According to r2SCAN, SrCaZnGe (F-43m) has an atomic volume of 26.1 A^3/atom.
According to r2SCAN+rVV10, Co(C₂H₈N₂)(C₂O₄) (P1̄, no. 2) has an atomic volume of 8.4 A^3/atom.
At the r2SCAN+U+rVV10 level, CsPb₂TiCl₈ (P1̄, no. 2) shows an atomic volume of 29.0 A^3/atom.
Experimentally, HgC3NH4Cl2 (P-1) has a volume of 13.95 Å³/atom (100 K, diffraction). At the r2SCAN+rVV10 level, HgC₃NH₄Cl₂ (P1̄, no. 2) shows an atomic volume of 13.5 A^3/atom.
At the r2SCAN level, Ba2IrCuGa6 (R-3m) shows an atomic volume of 22.1 A^3/atom.
At the r2SCAN level, V₂Ni₃Pd (Pmm2, no. 25) shows an atomic volume of 11.9 A^3/atom.
At the r2SCAN level, RhPd14Zn (Amm2) shows an atomic volume of 14.8 A^3/atom.
At the r2SCAN level, Pd5InSb (P4/mmm) shows an atomic volume of 17.3 A^3/atom.
At the r2SCAN level, Rh2PdAl3 (P4/mmm) shows an atomic volume of 13.6 A^3/atom.
According to r2SCAN+rVV10, MnAuTe₄ (P2/m, no. 10) has an atomic volume of 27.7 A^3/atom.
At the r2SCAN level, LaMn₂Ir₃ (P6/mmm, no. 191) shows an atomic volume of 17.5 A^3/atom.
According to r2SCAN+rVV10, Y₇SbAs₅ (Cmcm, no. 63) has an atomic volume of 25.9 A^3/atom.
At the r2SCAN level, CrPd₄PtP (P4/mmm, no. 123) shows an atomic volume of 14.9 A^3/atom.
At the r2SCAN level, SrSn8 (I4/mmm) shows an atomic volume of 28.7 A^3/atom.
At the r2SCAN level, Sr₃Ce₂PuN₆ (C2/m, no. 12) shows an atomic volume of 16.9 A^3/atom.
According to r2SCAN, Mg₅Pd₄Pt (P4/mmm, no. 123) has an atomic volume of 15.6 A^3/atom.
According to r2SCAN, HfZr2FeRh2Al3 (Amm2) has an atomic volume of 16.7 A^3/atom.
In experiments on C4H3NO3 (P21/c), the volume is 9.94 Å³/atom (150 K, diffraction). According to r2SCAN+rVV10, C₄H₃NO₃ (P2₁/c, no. 14) has an atomic volume of 9.5 A^3/atom.
According to r2SCAN, M'-terbium tantalate has an atomic volume of 12.3 A^3/atom.
According to r2SCAN, Co6Ni5Rh (Cmmm) has an atomic volume of 11.0 A^3/atom.
At the r2SCAN+U level, Sr₃LaMn₂Ti₂O₁₂ (R3̄m, no. 166) shows an atomic volume of 11.7 A^3/atom.
At the r2SCAN level, RbPt₂F₁₁ (Ibam, no. 72) shows an atomic volume of 17.9 A^3/atom.
According to r2SCAN, K₃Tl₃RuO₈ (C2/m, no. 12) has an atomic volume of 16.3 A^3/atom.
At the r2SCAN+rVV10 level, La5Te7 (C2/m) shows an atomic volume of 36.5 A^3/atom.